DFT results

compound	space group	case	experiment	functional	remark	result
Rb₅PI₂	P4/mmm	-	-	PBEsol	-	minimum optical phonon frequency ω_min at the Γ point (imaginary modes negative) -30.85 cm⁻¹
GeBi₂S₂Te₂	-	2D sheet, uniaxial ΔL/L0 = +3.2% along the in-plane direction orthogonal to a shortest lattice vector	-	PBE	-	E_strain 3.935 meV/atom; uniaxial stress (tension positive) 1.836 N/m
trigonal tellurium	P3₂21	+1.6% biaxial strain parallel to (0001), zero out-of-plane strain	unstrained Te (trigonal, P3121): highest zone-centre phonon 140 cm⁻¹ (300 K, Raman scattering)	rev-vdW-DF2	without LO-TO splitting	maximum zone-center phonon frequency (no LO-TO splitting) 125 cm⁻¹
AgKCsSbCl₆	F4̄3m	-	-	r²SCAN+rVV10	-	electron effective mass 0.36 m₀
TiGeSi2O8	P3m1	-	-	rigid-ion Morse (force field)	-	V/N 19.4 Å³ per atom
AuPd	R3̄m	-	-	r²SCAN	-	V/N 16.3 Å³ per atom
Bi₃Co₂O₇	Cmc2₁	-	-	PBE+U	-	magnetic moment 0.42 μB per atom
LaB₂C₂	P4/mbm	-	a = 5.402, c = 3.959 Å (diffraction)	PBEsol	-	cell length a 5.381 angstrom; c 3.912 angstrom; theoretical density 5.410 g cm⁻³; avg. NN distance rNN 1.787 angstrom; minimum first-shell distance around La 2.811 angstrom; longest La–neighbour distance in the first coordination sphere 2.860 angstrom
AlBNSb	P3m1	-	-	LDA	-	bulk modulus K 121 GPa
WMoSSe3	P3m1	-3% biaxial strain in the (0001) plane	-	vdW-DF-C09	-	electron effective mass 0.48 m₀
ordered In₀.₅Ga₀.₅AlO₃	R3	-2.4% (0001) biaxial strain	-	MACE-MPA-0 (machine-learned potential)	-	E_strain 16.91 meV/atom; mean in-plane normal stress in the tension-positive convention -11.74 GPa
In₂NP	P4̄m2	-	-	RPBE	-	V/N 21.8 Å³ per atom
Sc2TaNbO8	Immm	-	-	MACE-MPA-0 (machine-learned potential)	without LO-TO splitting	maximum zone-center phonon frequency (no LO-TO splitting) 763 cm⁻¹
zirconium(IV) selenide (ZrSe₂)	P2₁/c	-	ZrSe2 (P-3m1): smallest direct gap 1.61 eV	HSEsol	-	theoretical minimum direct band gap 1.378 eV
ZnMnS₂	Cm	+1% (010) biaxial strain	-	PET-OMat-S (machine-learned potential)	-	E_strain 1.470 meV/atom; mean in-plane normal stress in the tension-positive convention 1.090 GPa
SnMgAs₂	R3m	uniaxial [112̄0] strain of -0.75%	-	PBEsol	-	V/N 27.5 Å³ per atom
Ni₂PdPtGe₄	Pm	-	-	SevenNet-l3i5 (machine-learned potential)	-	minimum optical phonon frequency ω_min at the Γ point (imaginary modes negative) 73.75 cm⁻¹
ZrSSe	P3m1	same cell size and shape as SnSSe	-	PBE+D3(BJ)	-	elastic constant C33 38.85 GPa; elastic constant C44 8.55 GPa
ordered MnP₀.₅As₀.₅	Pmn2₁	+1.5% (001) biaxial strain	-	PBEsol	-	magnetic moment 0.77 μB per atom
CuHgSTe	P4̄m2	-	-	PBE	-	elastic constant C33 76.46 GPa; elastic constant C44 10.53 GPa; Hill-averaged Poisson ratio 0.401; longitudinal sound velocity vl (polycrystalline) 3.127 km/s; speed of sound (shear waves, polycrystal) 1.270 km/s; Debye temperature derived from elastic moduli 144.8 K
SnSeTe	-	2D sheet	-	PBEsol	-	formation energy -0.16 eV/atom
B2 LiMg	Pm3̄m	-	-	PBEsol	-	elastic constant C44 29.12 GPa
ordered In₀.₅Al₀.₅Sb	P3m1	-	-	PBE	-	theoretical band gap 0.51 eV
rock-salt CaSe	Fm-3m	-	-	LDA	-	V/N 24.4 Å³ per atom
NbScCa₂O₆	P4/mmm	-	-	PBE0	-	theoretical minimum direct band gap 3.391 eV
ReNbS₄	P6̄m2	-	-	r²SCAN+rVV10	-	density of states N(E) averaged over approximately EF ± 0.2 eV 0.549 states/eV per atom; near-EF spin polarization 21.07 %; largest local magnetic moment (spin contribution) 0.554 Bohr magnetons
beta-lithium aluminide	Fd3̄m	-	-	LDA	without LO-TO splitting	maximum zone-center phonon frequency (no LO-TO splitting) 392 cm⁻¹
ordered Ge₀.₁₂₅Si₀.₈₇₅	Pm	uniaxial [001] strain of +1.2%	-	r²SCAN	-	longest Ge–neighbour distance in the first coordination sphere 2.411 angstrom; average transverse strain -0.207 %
germanous oxide (GeO)	-	2D sheet	-	WC	-	CBM depth below vacuum 3.45 eV
Cu₇TlO₄	C2/m	-	-	PBE+D4	doubtful: it includes the strain energy of another functional's geometry	formation energy -0.38 eV/atom
SrCuP	P63/mmc	-	-	PBEsol	doubtful	density of states N(E) averaged over approximately EF ± 0.2 eV 0.123 states/eV per atom
VTiSe₂Te₂	-	2D sheet, ε_biax = +1% in plane	-	PBEsol	-	density of states N(E) averaged over approximately EF ± 0.2 eV 0.555 states/eV per atom; near-EF spin polarization 45.36 %; largest local magnetic moment (spin contribution) 1.203 Bohr magnetons; E_strain 1.367 meV/atom; average in-plane stress (tensile positive) 0.658 N/m